Computed values

zinc-blende beryllium sulfide [F-43m] | PBE | volume: 14.5 Å³/atom
Cs<sub>2</sub>O<sub>12</sub>TeW<sub>3</sub> [P6<sub>3</sub>] | MS2 | isotropic shear modulus: 27.9 GPa | isotropic Young's modulus: 71.3 GPa | isotropic Poisson's ratio: 0.277 | elastic constant C11: 158 GPa | elastic constant C12: 63.7 GPa | elastic constant C13: 26.7 GPa
tantalum pentachloride [C2/m] | r²SCAN-L | volume: 27.9 Å³/atom; vs experiment: volume = 26.38 Å³/atom (193 K, diffraction)
wolframite InTaO4 [P2/c] | HSE06 | volume: 12.0 Å³/atom; vs experiment: volume = 11.98 Å³/atom (diffraction)
tistarite (titanium(III) oxide) | optB86b-vdW | volume: 10.3 Å³/atom; vs experiment: volume = 10.44 Å³/atom (diffraction)
rock-salt CaSe [Fm-3m] | HSEsol | electronic permittivity: 5.07; vs experiment: electronic permittivity = 5.1 (rock-salt)
zirconium trisulfide [P2<sub>1</sub>/m] | PBEsol, harmonic, on the crystal relaxed again in that | highest phonon at Γ with LO-TO splitting: 514 cm⁻¹
BaGa4Se7 [Pc], on the r2SCAN+rVV10 structure | B3LYP | theoretical least direct gap: 2.89 eV; vs experiment: band gap = 2.64 eV
marshite (copper(I) iodide) | r²SCANh | TO phonon at Γ: 128 cm⁻¹; vs experiment: zone-centre TO phonon = 128 cm⁻¹ (zinc blende, 190 K, Raman)
spinel CdCr2S4 [Fd-3m] | PBE0 | formation energy: -1.01 eV/atom
nickel orthovanadate [Cmce] | LAK | lattice constant a: 5.976 Å | lattice constant b: 11.477 Å | lattice constant c: 8.284 Å; vs experiment: a = 5.936, b = 11.42, c = 8.24 Å (on the paper's own axes)
K2EuSiSe5 [P21/c] | vdW-DF3-opt2 | volume: 27.6 Å³/atom; vs experiment: volume = 28.44 Å³/atom (171 K, diffraction)
Heusler Ni<sub>2</sub>SnV | PBE0 (remark: in its own antiferromagnetic order) | net magnetic moment: 0.00 μB/atom
fluorite uranium dioxide | BEEF-vdW | isotropic shear modulus: 78.7 GPa | isotropic Young's modulus: 206 GPa | isotropic Poisson's ratio: 0.309 | elastic constant C11: 344 GPa | elastic constant C12: 97.1 GPa | elastic constant C13: 97.1 GPa; vs experiment: shear modulus = 83.41 GPa (fluorite, 296 K, Hill average of measured single-crystal constants, ultrasonic pulse), Young's modulus = 192 GPa (ceramic, depleted uranium), Poisson's ratio = 0.302 (fluorite, 298 K, sample density 10.37 g/cm3), C11 = 395 GPa (single crystal), C12 = 121 GPa (fluorite, single crystal)
titanium trisulfide [P2<sub>1</sub>/m] | LDA (remark: without LO-TO splitting) | highest zone-center phonon frequency: 532 cm-1; vs experiment: highest zone-centre phonon = 559 cm⁻¹ (type B, Ag diatomic stretching mode, Raman scattering)
nickel orthoborate kotoite | PBE | formation energy: -1.41 eV/atom
antimonselite (antimony selenide) | r²SCAN+D4 (remark: the highest of several in any direction) | LO phonon at Γ: 232 cm⁻¹
Al<sub>6</sub>Ca<sub>4</sub>O<sub>16</sub>W [I-43m] | LAK | bulk modulus: 91 GPa; vs experiment: Al6Ca4O16W (sodalite type): bulk modulus = 59 GPa
iridium | PET-OMat, Reuss's bound at 300 K, on a structure that the potential relaxed and DFT didn't | bulk modulus: 327 GPa; vs experiment: bulk modulus = 355 GPa
CuSe<sub>2</sub>Tl [I-42d] | r²SCAN+rVV10 | formation energy: -0.28 eV/atom; vs experiment: formation enthalpy = -97.2 kJ/mol (298 K, EMF)
cubic strontium titanate [Pm-3m] | MS2 | bulk modulus: 188 GPa; vs experiment: bulk modulus = 174 GPa (perovskite, isotropic aggregate)
Sr-122 [I4/mmm] | B3LYP | volume: 21.6 Å³/atom; vs experiment: volume = 19.04 Å³/atom (diffraction)
alpha-VIr [Cmmm] | BLYP | volume: 14.4 Å³/atom; vs experiment: volume = 13.67 Å³/atom (diffraction)
GdRh<sub>2</sub>Si<sub>2</sub> [I4/mmm] | rev-vdW-DF2 | lattice constant a: 4.054 Å | lattice constant c: 10.014 Å; vs experiment: a = 4.042, c = 9.986 Å (ThCr2Si2-type tetragonal, powder X-ray diffraction)